SnPb5S4Se2 (P2/m), neutral Se vacancy (site 1 of 2), 24-atom cell / r2SCAN / mean radial displacement of the defect's first coordination shell (positive outward): -0.100 angstrom / largest displacement magnitude among host-lattice atoms: 0.134 angstrom
SnGeO4 (P21/c, monoclinic) / PBEsol / V/N: 10 Å³/atom
(110) fluorite-type barium dichloride surface, 10.3 Å thick film / PBEsol+D3(BJ) / calculated band gap E_g: 5.4 eV
Sb2SSeTe (R3m), sheet, 3 layers / HSE03 / calculated smallest direct gap: 0.566 eV
Si4Ge3C (P3m1, trigonal) / rSCAN (remark: doubtful: it includes the strain energy of another functional's geometry) / formation enthalpy: 0.3 eV per atom
rhombohedral AlBiO3 (R3c, rhombohedral), Ge_Bi, 1 out of 8 / PBEsol / unit cell dimension a: 5.347 angstrom / c-axis length: 13.27 angstrom / ⟨d_NN⟩ (dopant site, 6-fold coordination): 2.221 angstrom / relative variation of the volume per atom: -0.418 %
(010) NiCoGeSi surface (Pmc21, orthorhombic), 17.5 Å thick film / PET-OMat-S (machine-learned potential) / E_surf: 1.9 J/m2
CaV2O6 (C2/m), (010) surface, 5.5 Å film / PBE / E_vac − E_VBM: 7.5 eV
BaPd2SbBi (Pmm2, orthorhombic), neutral Bi_i, 30 atoms per supercell / PBE / largest displacement magnitude among host-lattice atoms: 2.565 angstrom
Cr5Te5S3 (Cm, monoclinic) / PBEsol / magnetization M: 1.1 μB/atom
wurtzite InSb (P63mc), (11-20) surface, 4.6 Å film / PET-OMat-S+D3(BJ) (machine-learned potential) / E_surf: 0.5 J/m2
rock-salt lead monoselenide (Fm-3m, cubic) / AM05 / V/N: 29 Å³/atom; vs measured: volume 28.71 Å³/atom (diffraction)
Hf3WAl2C2 (P3m1) / PBE / DOS near E_F (about ±0.4 eV): 0.345 states/eV per atom
CdHgSe2 (P3m1), (11-20) surface, 4.4 Å film / PBE / ⟨d_NN⟩: 2.596 angstrom / extent of the slab's atomic coordinates along the surface normal: 2.621 angstrom / shortest interatomic distance: 2.593 angstrom
Al4CuRu (I422, tetragonal), Si_Al, 1 out of 16 / optB88-vdW / DOS near E_F (about ±0.4 eV): 0.473 states/eV per atom
CuAu-ordered AlInAs2, neutral v_Al, referenced to the elemental phases, 32 atoms per supercell, biaxial ε_∥ = -2.4% in (001) / LDA (remark: doubtful: it includes the strain energy of another functional's geometry) / E_form: 3.8 eV
KNa2AuO2 (Pnnm), neutral K vacancy, 24-atom cell / PBE / largest on-site spin moment: 0.117 μ_B
(100) ZrTi surface (Pmmn, orthorhombic), 10.7 Å thick film / PBE / DOS near E_F (about ±0.2 eV): 1.264 states/eV per atom
MnP-type PdGe (Pnma), (010) surface, 8.9 Å film / PBE (remark: doubtful: it includes the strain energy of another functional's geometry) / E_surf: 1.1 J/m2
(010) AlSc3Y2N6 surface (C2/m, monoclinic), 14.6 Å thick film / PET-OMat-S (machine-learned potential) / E_surf: 2.1 J/m2
(11-20) AgNi surface (P-6m2, hexagonal), 5.4 Å thick film / PBEsol (remark: doubtful) / DOS near E_F (about ±0.2 eV): 1.252 states/eV per atom / largest on-site spin moment: 0.505 μ_B
aluminum monophosphide (Imm2, orthorhombic), neutral v_P, -1% biaxial (110) strain, 32-atom supercell, Al-rich conditions / PBEsol+D3(BJ) (remark: doubtful: it includes the strain energy of another functional's geometry) / E_form: 3.3 eV
(101) D0c AlPt3 surface, 6.7 Å thick film / PBEsol / E_surf: 2.0 J/m2
(010) monoclinic hafnium dioxide surface, 7.8 Å thick film / PBE / ⟨d_NN⟩: 2.015 angstrom / extent of the slab's atomic coordinates along the surface normal: 6.756 angstrom / shortest interatomic distance: 1.921 angstrom
(11-20) SnGe2 surface (P3m1, trigonal), H-passivated thin film, t = 8.5 Å / r2SCAN / CBM depth below vacuum: 3.6 eV
gray antimony (Sb), Si_Sb, 1 out of 32 / PBE (remark: doubtful) / DOS near E_F (about ±0.4 eV): 0.198 states/eV per atom
PtPdTe2 (R3m, rhombohedral), P_Te (next to 3 Pd), 1 out of 14 / PBE+D3(BJ) / DOS near E_F (about ±0.4 eV): 0.480 states/eV per atom
(10-10) wurtzite cadmium(II) telluride surface, 15.9 Å thick film / HSE06@PBE / E_vac − E_VBM: 5.6 eV; vs measured: CdTe (phase not stated): ionisation energy 5.78 eV (p-type, quoted as hole affinity)
(100) γ-phosphorus(V) nitride surface, 5.2 Å thick film / LDA / CBM depth below vacuum: 5.2 eV
Cd2HgSeTe2 (P3m1) / HSE06 / calculated smallest direct gap: 0.538 eV
TiIrO4 (Cmmm), (010) surface, 13.0 Å film / PBE / work function Φ: 6.0 eV
Sc4Y3N7 (R3m, rhombohedral), Hf_Y (site 1 of 3), 11.1% Hf doping / r2SCAN / unit cell dimension a: 3.293 angstrom / c-axis length: 56.36 angstrom / ⟨d_NN⟩ (dopant site, 6-fold coordination): 2.254 angstrom / relative variation of the volume per atom: -1.301 %